Hf3SnO8 (P1) / r2SCAN / E_form -3.29 eV per atom
AlIr₃Re₂ (Cmmm) / r2SCAN / E_form -0.34 eV per atom
CdBaS₂ (Pnma) / r2SCAN+rVV10 / E_form -1.64 eV per atom
Zn₂Nb Laves phase / r2SCAN / E_form -0.23 eV per atom
BeMgSe₂ (Pna2₁) / r2SCAN / E_form -1.17 eV per atom
MnK₂Ge₃O₈ (R3m) / HSE06 / E_form -1.73 eV per atom
BiInTi₆ (Amm2) / PBEsol / E_form -0.17 eV per atom
Al₂Zn₅S₈ (I4̄m2) / r2SCAN / E_form -1.06 eV per atom
NiTi₃O (Cmcm) / r2SCAN / E_form -1.39 eV per atom
MnS (P6₃/mmc) / r2SCAN / E_form -1.09 eV per atom [expt.: MnS (Fm-3m): formation enthalpy -214 kJ/mol (298 K, thermochemical tables)]
Ru₂LaSi (Cmcm) / r2SCAN / E_form -0.64 eV per atom
Cs3YF6 (I4/mmm) / r2SCAN / E_form -3.49 eV per atom
Sr₅B₃O₉Cl (C222₁) / PBE0 / E_form -2.95 eV per atom
CdInAlSe4 (I-4) / r2SCAN / E_form -0.86 eV per atom
pyroxene-type GaBiO₃ / r2SCAN+rVV10 / E_form -1.74 eV per atom
Chevrel phase Mo₆CaSe₈ / r2SCAN / E_form -0.83 eV per atom
Bi₁₆O₂₅ (I4̄2m) / r2SCAN+rVV10 / E_form -1.28 eV per atom
ordered Ba₀.₅Sr₀.₅F₂ (I4₁/amd) / r2SCAN / E_form -4.20 eV per atom
KNa2BO3 (Pmmn) / r2SCAN / E_form -2.15 eV per atom
SnMgDy (I4/mmm) / r2SCAN+rVV10 / E_form -0.69 eV per atom
Al₃Hf₄ (P6/mmm) / r2SCAN / E_form -0.45 eV per atom
Li₂Ca₂P₆O₁₈·8H₂O (P1̄) / r2SCAN+rVV10 / E_form -1.93 eV per atom
Al₂CS (R3̄m) / r2SCAN+rVV10 / E_form -0.72 eV per atom
YBaF₅ (C2/c) / r2SCAN / E_form -4.38 eV per atom
PdSe (P4₂/m) / r2SCAN+rVV10 / E_form -0.38 eV per atom
MnCa₅O₆ (C2/m) / HSE06 / E_form -2.80 eV per atom
OsLi₆N₄ (P4₂/nmc), non-spin-polarized / r2SCAN / E_form -0.51 eV per atom
kagome Sn₂Fe₃ / r2SCAN+rVV10 / E_form 0.04 eV per atom
wurtzite LiBr / r2SCAN+rVV10 / E_form -1.72 eV per atom [expt.: LiBr (NaCl type, Fm-3m): formation enthalpy -83.9 kcal/mol (298 K)]
C49-TiSi₂ / revTPSS / E_form -0.71 eV per atom [expt.: TiSi2 (Fddd): formation enthalpy -170.9 kJ/mol (powder, high-temperature calorimetry)]
CdRh₂Fe (P4/mmm) / r2SCAN / E_form -0.23 eV per atom
Rb₂Al₂O₇H₆ (Aea2) / r2SCAN / E_form -1.90 eV per atom